Computed values

Compound, Space group, System, Method, Remark, Calculated E_gap [eV], observed
rhombohedral Nb3O6Ta, "R-3, no. 148", -, HSE06, -, 0.97, -
monoclinic As4Fe5Li, "C2/m, no. 12", -, r2SCAN, -, 0.00, -
Ti3MoTe3O2F16, P1, -, DD-r2SCANH with spin-orbit coupling, -, 3.62, -
monoclinic K3NaO6Sn2, "C2/m, no. 12", -, HSE06, -, 4.34, -
tetragonal DyO4Pa, "P4/mmm, no. 123", -, r2SCAN, 4f levels left out, 2.80, -
triclinic O56PdS8Te15, "P1, no. 1", -, HSE06, -, 2.68, -
monoclinic P24PbSi6Sn5Zn12, "C2, no. 5", -, r2SCANh, -, 1.72, -
tetragonal Al8CaCsLaMg8N16Sr, "I-4, no. 82", -, r2SCAN, -, 2.94, -
trigonal C4Hf5Pb2, "P-3m1, no. 164", -, r2SCAN, -, 0.00, -
CrSi63, P-43m, -, HSE06, -, 1.02, -
monoclinic SrFeO4 (strontium ferrate(VI)), "P21/c, no. 14", -, r2SCAN, -, 1.61, -
YN, P63/mmc, -, HSE06, -, 1.69, YN (Fm-3m): band gap 1.5 eV
Cu2ZnSnSeS3, P1, -, an optimally tuned hybrid with spin-orbit coupling, -, 1.26, -
rhombohedral AlBi2O12Sr4Y, "R-3, no. 148", -, HSE06, -, 3.15, -
tetragonal AsCdRb, "P4/nmm, no. 129", -, G0W0 with spin-orbit coupling, -, 0.89, -
hexagonal AlSe (aluminum monoselenide), "P63/mmc, no. 194", -, r2SCAN+rVV10, -, 1.43, -
tetragonal FO5Re2, "P4/mmm, no. 123", -, r2SCAN, -, 0.00, -
monoclinic BaS16Zn15, "Pm, no. 6", -, r2SCANh, -, 3.20, -
rhombohedral Ba3NaO6Ta, "R-3c, no. 167", -, r2SCAN, -, 3.90, -
orthorhombic NiSY2, "Cmcm, no. 63", -, r2SCAN, -, 0.00, -
tetragonal N11Si6Y3, "P4bm, no. 100", -, HSE06, -, 4.34, -
tetragonal Al2CuPS2, "I-4m2, no. 119", -, HSE06, -, 2.27, -
rhombohedral CrFeNiO6Sn, "R3, no. 146", -, r2SCANh, -, 2.92, -
rhombohedral Ir2O3 (iridium(III) oxide), "R-3c, no. 167", NSP calculation, HSE06, -, 2.66, -
orthorhombic Ac2AlP3, "Pnma, no. 62", -, HSE06, -, 0.43, -
Ca15CuO16, C2/m, -, r2SCAN0, -, 4.71, -
Al16Sb19, R3, -, HSE06, -, 1.21, -
orthorhombic Hf3N4 (hafnium(IV) nitride), "Pnma, no. 62", -, r2SCAN, -, 0.63, "Hf3N4 (I-43d): band gap 1.8 eV (at an unstated temperature, by x-ray absorption and emission)"
orthorhombic AlLiNb2O12Ta2, "Cmm2, no. 35", -, r2SCAN, -, 2.78, -
orthorhombic Co7Ge, "Pmm2, no. 25", -, r2SCAN, -, 0.00, -
rhombohedral AlH3SiCO3, "R-3, no. 148", -, r2SCAN+D4, -, 6.12, -
triclinic Cu5O10Re2, "P-1, no. 2", -, r2SCAN, -, 0.00, -